| Compound | Symmetry | Case | measured | Method | Remark | Result |
|---|---|---|---|---|---|---|
| orthorhombic Au2Cu3(110) surface | Immm | 8.6 Å film | Cu0.6Au0.4 (alloy): mean surface energy 0.93 J/m² (1123 K) | MACE-MPA-0 (machine-learned potential) | - | surface energy σ 0.93 J m⁻² |
| rhombohedral Au7In6Sn2 | R3 | - | - | OFR2 | - | D(E) averaged from about 0.4 eV below to about 0.4 eV above EF 0.398 states/eV per atom |
| rhombohedral Y4C2Te(11-20) surface | R-3m | 7.4 Å film | - | PET-MAD-S 1.6 (machine-learned potential) | - | surface energy σ 1.05 J m⁻² |
| Pb3CdSSe3 | - | two-dimensional crystal | - | r2SCAN | - | calculated width of the largest electronic gap close to EF 1.470 eV; calculated E_LUMO − E_HOMO 1.470 eV |
| TiGeO4 | I41md | neutral Ge vacancy, 48-atom cell | - | WC | doubtful: the moment doesn't fit the electron count, so bands are partly filled on this k-mesh | calculated width of the largest electronic gap close to EF 1.326 eV; calculated E_LUMO − E_HOMO 0.000 eV |
| monoclinic barium metaniobate(110) surface | C2/m | 10.8 Å film | - | PBEsol | - | conduction band minimum below the vacuum level 2.93 eV |
| MgTaPt2 | - | (110) film, about 12 Å thick, with In for the outermost Mg | - | PBEsol | - | mean NN distance 2.752 Å; thickness excluding van der Waals radii 10.95 Å; nearest-neighbour separation between a substitutional atom and the host film 2.862 Å |
| rhombohedral CuAgRhI6 | R3 | - | - | r2SCAN+D3(BJ) | - | volume 30.7 Å3/atom |
| Cd2HgS2Se | Cmc21 | - | - | r2SCAN | - | volume 26.7 Å3/atom |
| K2CdGeS4 | I-42m | - | - | r2SCAN | - | CBM effective mass 0.58 m0 |
| TiNiCu2 | P4/nmm | (101) surface, 8.8 Å film | - | r2SCAN | - | vacuum work function 4.59 eV |
| monoclinic niobium oxytriiodide | C2 | vanadium substituting for Nb, 1 in 6 | - | rVV10 | - | ΔE_sub 1.03 eV |
| orthorhombic Fe3RuCo2Ni2 | Fmm2 | - | - | PBEsol | - | formation energy 0.05 eV per atom |
| rhombohedral ZnHfO3 | R-3 | - | - | LDA | doubtful | directionally averaged hole effective mass (harmonic mean) 1.592 m0 |
| orthorhombic TiIrGe(010) surface | Pnma | 5.9 Å film | - | PBEsol | - | surface energy σ 2.16 J m⁻² |
| orthorhombic Ca2SnS4 | Pbam | S_Sn^0, 28-atom cell | undoped Ca2SnS4 (orthorhombic): band gap 2.32 eV | DD-PBE0 | - | calculated width of the largest electronic gap close to EF 2.034 eV; calculated E_LUMO − E_HOMO 2.034 eV |
| MgGa2Se2Te2 | C2 | - | - | mTASK | - | directionally averaged hole effective mass (harmonic mean) 0.413 m0 |
| triclinic ordered Hf0.6Zr0.4S1.2Te0.8 | P1 | V_Te^0 (site 3 of 4), 30-atom cell, from the pure elements | - | r2SCAN | doubtful: it includes the strain energy of another functional's geometry | formation energy E_f 2.77 eV |
| tetragonal RuPt | P4/nmm | Zn_Pt, 1 in 16 | - | HSE06 | - | D(E) averaged from about 0.4 eV below to about 0.4 eV above EF 0.649 states/eV per atom |
| tetragonal IrCo14Ni | P4/mmm | V_Co^0 (site 5 of 5), 32-atom cell | - | PBEsol | - | D(E) averaged from about 0.4 eV below to about 0.4 eV above EF 1.241 states/eV per atom; spin polarization around the Fermi energy -49.67 %; net spin magnetic moment per cell 46.15 Bohr magnetons; maximum atom-resolved spin moment 1.819 Bohr magnetons |
| YBiO3 | R-3 | (10-11) surface, 9.8 Å film | YBiO3 (defective fluorite-type cubic, Fm-3m): smallest direct gap 3.6 eV (film, spectroscopic ellipsometry and optical transmission) | r2SCAN | - | calculated electronic band gap 2.94 eV |
| NbCr2Se6 | C2/m | - | - | OFR2 | - | net magnetization 0.58 μB/atom |
| hexagonal ZrCuAl(11-20) surface | P-6m2 | 8.4 Å film | - | WC | - | calculated electronic band gap 0.00 eV |
| CdHg6SeS6 | Imm2 | - | - | PBEsol | - | volume 25.7 Å3/atom |
| LaY3Si4 | Amm2 | - | - | MACE-MPA-0 (machine-learned potential) | - | polycrystalline shear modulus in the Voigt-Reuss-Hill approximation 54.90 GPa; modulus of elasticity (Hill average) 132.1 GPa; Γ-point frequency of the computational cell's topmost phonon branch 340.6 1/cm; mixing enthalpy with respect to Cmcm LaSi and Cmcm YSi 26.65 meV atom⁻¹; polycrystalline Poisson's ratio ν (Hill average) 0.203; longitudinal wave velocity of the polycrystalline aggregate 5.586 km/s |
| Mo2WAl | P4/mmm | - | - | PBEsol | - | elastic stiffness coefficient c33 310.4 GPa; elastic stiffness coefficient c44 90.98 GPa; polycrystalline Poisson's ratio ν (Hill average) 0.346; longitudinal wave velocity of the polycrystalline aggregate 5.559 km/s; vt (polycrystal) 2.699 km/s; Debye temperature from elastic wave velocities 364.2 K |
| monoclinic HfSeTe | C2/m | two-dimensional crystal, 1 layer | - | HSE06+D3(BJ) | doubtful: this k-mesh is coarse for a metal | conduction band minimum below the vacuum level 4.70 eV |
| trigonal ordered Rb0.5K0.5SnBi | P3m1 | Bi_i^0, 24-atom cell, from the pure elements | - | PET-OMat-S (machine-learned potential) | - | formation energy E_f 1.07 eV |
| hexagonal ScNi3Ga2(10-10) surface | P63/mmc | 7.0 Å film | - | SCAN+rVV10 | - | vacuum work function 4.65 eV |
| orthorhombic chromium antimony trisulfide | Pnma | - | - | PBEsol+DMFT | - | largest screened d-shell local moment in the paramagnetic phase 3.116 Bohr magnetons; max. d-shell μ_inst 3.325 Bohr magnetons |
| tetragonal GdOs2Si2(100) surface | I4/mmm | 6.2 Å film | - | HSE06 | doubtful: it includes the strain energy of another functional's geometry | surface energy σ 2.61 J m⁻² |
| orthorhombic HfNb2Ge(001) surface | Cmcm | 6.1 Å film | - | PBEsol | - | vacuum work function 4.22 eV |